## orthorhombic GaInAsBi (Pmm2)
PET-OMat-S (machine-learned potential) results
E_form: -0.07 eV per atom

## Pt3Zn3Sn2 (Pmm2)
GGA-PBEsol results
remark: doubtful
c-axis lattice parameter: 5.779 Å

## tetragonal Sc2O2Se (I4/mmm)
MACE-MPA-0 (machine-learned potential) results
single-crystal elastic constant C44: 4.16 GPa

## wurtzite indium phosphide (P6_3mc), +4.5% uniaxial strain along [0001]
PBE0 results
theoretical Eg: 1.56 eV
expt.: InP (P63mc): band gap = 1.42 eV (nanostructure, 300 K, photoluminescence)

## cubic gold (Fm-3m), +4.5% biaxial strain in the (001) plane
GGA-PBE results
DOS within ~0.2 eV of EF: 0.292 states/eV per atom
average Fermi velocity: 13.46 10⁵ m/s
direction-averaged in-plane stress σip (positive for tension): 0.764 GPa

## ScNbO4 (P-4m2)
WC results
V/N: 10.4 Å3/atom

## CsPbIClBr (Pmmm)
GGA-PBEsol results
effective mass of electrons: 0.16 m_0

## rhombohedral SnCu2GeO6 (R3), on the lattice of Cd2SnGeO6
GGA-PBE results
theoretical Eg: 0.00 eV

## CsI (Pm-3m), on the lattice of TlI
GGA-PBE results
nearest-neighbor distance averaged over all atoms: 3.705 Å
Cs-site bond length averaged over the 8 nearest neighbours: 3.705 Å

## trigonal Sn2NiCo (P-3m1)
GGA-PBE results
B0: 112 GPa

## tetragonal GaTiLa2O6 (P4/mmm), at 15 GPa
GGA-PBEsol results
highest spin magnetic moment among all atomic sites: 0.282 μB

## rhombohedral Bi2LiNaO6 (R32)
GW (G0W0 from PBE) results
theoretical minimum direct band gap: 1.246 eV

## orthorhombic TiSi2O6 (C222)
HSE03 results
theoretical minimum direct band gap: 5.853 eV

## orthorhombic NbTaO5 (Pmc2_1), +1.5% uniaxial strain along [010], other dimensions held
AM05 results
theoretical minimum direct band gap: 2.550 eV

## trigonal Au3KO2 (P-3m1)
HSE06@PBE results
theoretical Eg: 2.63 eV

## CoNiGeSi (P21), -1.5% biaxial strain in the (100) plane
MS2 results
remark: doubtful: it includes the strain energy of another functional's geometry
E(ε) − E(0): -5.958 meV atom⁻¹

## monoclinic HfSiN2O (Cc)
DFT-LDA results
E_form: -2.16 eV per atom

## rhombohedral Nb4TiC2N3 (R-3m), at 5 GPa
DFT-LDA results
DOS within ~0.2 eV of EF: 0.388 states/eV per atom

## cubic ReW3 (Pm-3n)
EAM (force field) results
V/N: 15.6 Å3/atom

## ReHfS2Se2, 2D form
WC results
DOS within ~0.2 eV of EF: 0.283 states/eV per atom

## tetragonal chromium vanadate (P-42_1m), +1.2% biaxial strain in the (100) plane
GGA-PBE results
DOS within ~0.4 eV of EF: 0.380 states/eV per atom
spin polarization P close to the Fermi level: 84.45 %
highest spin magnetic moment among all atomic sites: 2.336 μB
E(ε) − E(0): 2.401 meV atom⁻¹
direction-averaged in-plane stress σip (positive for tension): 3.297 GPa
expt.: unstrained CrVO4 (CrVO4 type, Cmcm): ordered moment = 2.1 μB (for Cr, neutron diffraction)

## cubic TiHfLaNaO6 (F-43m)
GGA-PBE results
E_form: -3.10 eV per atom

## high-temperature hexagonal cesium copper trichloride
GGA-PBE results
unit-cell edge length a: 7.343 Å
c-axis lattice parameter: 6.038 Å
density: 3.567 g/cm3
nearest-neighbor distance averaged over all atoms: 2.701 Å
shortest Cl–neighbor distance in the first coordination shell: 2.457 Å
maximum first-shell bond length around chlorine: 2.457 Å
expt.: a = 7.229, c = 6.149 Å (α, single crystal, 470 K, X-ray diffraction)

## BN (P-6m2), +4.5% biaxial strain in the (0001) plane, other dimensions held
r2SCAN+rVV10 results
E(ε) − E(0): 111.9 meV atom⁻¹
direction-averaged in-plane stress σip (positive for tension): 41.53 GPa

## tetragonal TiHfSi2O8 (I-4m2)
PW91 results
remark: doubtful: it includes the strain energy of another functional's geometry
E_form: -2.95 eV per atom

## WVSi2 (Pmm2), +3.6% biaxial strain in the (010) plane, other dimensions held
GGA-PBE results
DOS within ~0.2 eV of EF: 0.664 states/eV per atom
average Fermi velocity: 3.245 10⁵ m/s
E(ε) − E(0): 37.37 meV atom⁻¹
direction-averaged in-plane stress σip (positive for tension): 10.98 GPa

## SnO (Pmn21), -1.2% biaxial strain in the (010) plane
DFT-LDA results
remark: without LO-TO splitting
top zone-centre optical mode: 471 cm⁻¹

## monoclinic MgCdSSe (Cm)
PET-OMat-S (machine-learned potential) results
remark: without LO-TO splitting
top zone-centre optical mode: 330 cm⁻¹

## tetragonal scandium phosphate (I-4), +2.4% biaxial strain in the (001) plane
GGA-PBE results
unit-cell edge length a: 5.859 Å
c-axis lattice parameter: 7.776 Å
density: 1.741 g/cm3
nearest-neighbor distance averaged over all atoms: 1.618 Å
shortest O–neighbor distance in the first coordination shell: 1.548 Å
maximum first-shell bond length around oxygen: 1.548 Å
expt.: unstrained ScPO4 (tetragonal, I41/amd): density = 3.7 g/cm³

## cubic NiCo3Fe4 (Im-3m)
GGA-PBEsol results
unit-cell edge length a: 5.600 Å
density: 8.678 g/cm3
nearest-neighbor distance averaged over all atoms: 2.425 Å

## monoclinic SnSi2O6 (C2)
GGA-PBE results
unit-cell edge length a: 9.363 Å
b lattice parameter: 4.964 Å
c-axis lattice parameter: 5.766 Å
density: 3.357 g/cm3
nearest-neighbor distance averaged over all atoms: 1.669 Å
conventional-cell β: 90.74 degrees

## orthorhombic TiZrHfN3 (Imm2)
SevenNet-0 (machine-learned potential) results
V/N: 11.3 Å3/atom